| compound | symmetry | case | measured | theory | remark | result |
|---|---|---|---|---|---|---|
| V2TaGe6 | C222, no. 21 | on the lattice of Hf2TaGe6 | - | DFT-HSE06 | - | N(E) within ~0.2 eV of EF 0.405 states/eV per atom |
| H5NCl2 | Imm2, no. 44 | +1.8% shear strain between [010] and [001] | - | DD-RSH-CAM | - | computed electronic band gap 9.1 eV |
| Hf3TiS8 | R-3m | - | - | BEEF-vdW | - | me* 0.70 m0 |
| NdMgPO | R-3m | - | - | DFT-r2SCAN | - | max. atomic spin moment ms 2.675 μ_B |
| Mn3Al5 | Cmmm, no. 65 | - | - | DFT-PBEsol | - | volume 13 Å³ per atom |
| MgCd5S4Te2 | P3m1 | - | - | BEEF-vdW | - | lowest zone-center optical phonon frequency (negative if imaginary) 19.19 1/cm |
| FeCoSi | Pnma, no. 62 | at 10 GPa | FeCoSi (Pnma): a = 4.942, b = 3.776, c = 7.172 Å (powder, Guinier X-ray diffraction, on the paper's own axes) | DFT-PBEsol | - | unit-cell parameter a 4.756 Å; b 3.635 Å; unit cell dimension c 6.906 Å; volumetric mass density 7.947 g/cm³; average nearest-neighbor distance ⟨dNN⟩ 2.260 Å; shortest Si–neighbor distance in the first coordination shell 2.248 Å |
| Ca2Pd2Zn | Immm, no. 71 | - | - | DFT-PBEsol | - | lowest zone-center optical phonon frequency (negative if imaginary) 93.93 1/cm |
| Ta3SnSi | Cmmm, no. 65 | - | - | TM | doubtful: the cell isn't fully relaxed | volume 17 Å³ per atom |
| Sr2Rh2Pt | Immm, no. 71 | on the lattice of Sr2Rh2Ni | - | DFT (LDA) | - | N(E) within ~0.2 eV of EF 0.877 states/eV per atom |
| NbMo2S3Se3 | P3m1, no. 156 | +1% uniaxial strain along [1-100], other dimensions held | - | HSE06+D3(BJ) | - | N(E) within ~0.2 eV of EF 0.209 states/eV per atom |
| alpha-magnesium pyrophosphate | - | - | - | DFT-HSE06 | - | computed electronic band gap 7.3 eV |
| TiWAl10 | P312, no. 149 | - | - | DFT-HSE06 | - | computed electronic band gap 0.0 eV |
| TiMnO4 | P2_1/c, no. 14 | - | - | DFT-r2SCAN | - | me* 0.62 m0 |
| RuCo3Ag | R3m, no. 160 | - | - | rSCAN | - | computed electronic band gap 0.0 eV |
| Lu2ScAgO6 | P-1, no. 2 | - | - | DFT-r2SCAN | - | volume 12 Å³ per atom |